MnP-type GePt (space group Pnma) | HSE06 | volume 16 Å³ per atom; vs experiment: volume 16.08 Å³/atom (diffraction)
tetragonal Hg4SSeTe2 (space group I-42m) | PBEsol | volume 31 Å³ per atom